Calculated properties

Ba2ZrPbO6 (space group P4/mmm) by MACE-MPA-0 (machine-learned potential) => ΔHf -2.6 eV atom⁻¹
Na4MgSi2Se6 (space group C2), -3% uniaxial strain along [100] by DFT-HSE06 => calculated Eg^dir 3.718 eV, E(ε) − E(0) 4.282 meV per atom, σ_uniaxial (tensile > 0) -1.801 GPa [lab value: unstrained Na4MgSi2Se6 (monoclinic, C2): band gap = 2.85 eV]
H3Se2 (space group P1), under an applied pressure of 1 GPa by r2SCAN+D3(BJ) (remark: doubtful) => reciprocal of the direction-averaged inverse hole effective mass 1.087 m0
CaNiF6 (space group R-3) by HSE12s (remark: doubtful) => CBM effective mass 4.35 m0
NbMn2Ga (space group Fm-3m), ferromagnetic order by DFT-PBEsol => unit-cell edge length a 5.914 Å, volumetric mass density 8.750 g/cm³, average nearest-neighbor distance 2.561 Å
carbon ditelluride (CTe2) (space group P4_2/mnm), under an applied pressure of 2 GPa by HSE06+D3(BJ) => calculated bandgap energy 0.4 eV
Ru2PdNiSiGe3 (space group Cm) by HSE12s => near-Fermi-level density of states (DOS, window half-width ≈ 0.4 eV) 0.223 states/eV per atom
niobia (Nb2O5) (space group Pnma) by DFT-HSE06 => calculated bandgap energy 4.3 eV [lab value: Nb2O5 (amorphous): band gap = 3.4 eV]
HfZr4Hg (space group P4/mmm) by PET-OMat-S (machine-learned potential) => VRH shear modulus G 28.89 GPa, Young's modulus (Voigt–Reuss–Hill average) 78.30 GPa, second-order elastic constant C11 133.9 GPa, second-order elastic constant C12 46.80 GPa, second-order elastic constant C13 86.80 GPa, second-order elastic constant C33 104.8 GPa
UNiGa5 (space group P4/mmm) by DFT-PBEsol (remark: not the ground state) => near-Fermi-level density of states (DOS, window half-width ≈ 0.2 eV) 0.982 states/eV per atom
AgInS2O8 (space group C2/m) by r2SCAN0 => calculated bandgap energy 5.3 eV
Li2PbSi (space group F-43m) by mTASK => near-Fermi-level density of states (DOS, window half-width ≈ 0.2 eV) 0.217 states/eV per atom, mean Fermi velocity ⟨vF⟩ 5.641 10⁵ m/s
In5AlP5As (space group P3m1) by DFT-PBEsol => CBM effective mass 0.06 m0
As2STe2 (space group P2/m), fixed Sb2STe2 cell by HSE06+D3(BJ) => calculated bandgap energy 0.4 eV
CrFe2Rh (space group I4/mmm) by DFT-r2SCAN (remark: doubtful) => near-Fermi-level density of states (DOS, window half-width ≈ 0.2 eV) 0.759 states/eV per atom, mean Fermi velocity ⟨vF⟩ 3.690 10⁵ m/s, spin polarization ratio near the Fermi energy -57.86 %, VRH shear modulus G 75.01 GPa, Young's modulus (Voigt–Reuss–Hill average) 195.2 GPa, second-order elastic constant C11 211.8 GPa
TaMnIrRh (space group I-4m2) by DFT-HSE06 (remark: doubtful: it relaxed to a cell whose proportions differ from the given one's by over 8%) => magnetic moment per atom 0.0 Bohr magnetons per atom
C4H5BrClN3 (space group P-1) by HSE06+D3 (remark: doubtful) => reciprocal of the direction-averaged inverse hole effective mass 1.823 m0
Ti4RuCo4Ni (space group P4/mmm) by PET-OMat-S (machine-learned potential) => incompressibility 170 GPa
Bi2SbAsS6Se2 (space group P1), fixed In2SbAsS6Se2 cell by DFT-HSE06 => CBM effective mass 1.16 m0
YGe3 (space group I4/mmm) by DFT-PBEsol => volume per atom 20 Å^3/atom
NbCo2Al3 (space group P4/mmm) by DFT-r2SCAN => volume per atom 13 Å^3/atom
MgCoNi2B (space group P4/mmm) by DFT-r2SCAN => ΔHf -0.2 eV atom⁻¹
Hf2Nb2B3 (space group C2/m), -1% equibiaxial strain in (001) by PBEsol+DMFT => calculated bandgap energy 0.0 eV
Ta4RhNi (space group I422), fixed Ta4RhSn cell by DFT-PBEsol => incompressibility 143 GPa
In2SeS (space group P2/m) by DFT-r2SCAN (remark: doubtful: it relaxed to a cell whose proportions differ from the given one's by over 8%) => volume per atom 26 Å^3/atom
TlMnF3 (space group Pm-3m) by mBJ => largest local magnetic moment (spin contribution) 4.602 Bohr magnetons [lab value: ordered moment = 4.9 μB (for Mn, neutron powder diffraction)]
MgCrF5 (space group C2/c) by HSEsol => largest local magnetic moment (spin contribution) 2.853 Bohr magnetons
C16H4F6P2Se2 (space group P-1), under an applied pressure of 6 GPa by HSE12 => calculated bandgap energy 1.6 eV
OsIn2 (space group Fddd) by SOGGA11-X => calculated Eg^dir 2.816 eV
C18H4Cl4As4S4 (space group P-1), +1.5% uniaxial strain along [001] by HSE06+D3(BJ) (remark: doubtful) => reciprocal of the direction-averaged inverse hole effective mass 2.325 m0
MgCd3Ta2Pd18 (space group I4mm) by SOGGA11 => near-Fermi-level density of states (DOS, window half-width ≈ 0.4 eV) 0.712 states/eV per atom
Ge2Si (space group I4/mmm) by HSEsol => near-Fermi-level density of states (DOS, window half-width ≈ 0.2 eV) 0.363 states/eV per atom, mean Fermi velocity ⟨vF⟩ 13.80 10⁵ m/s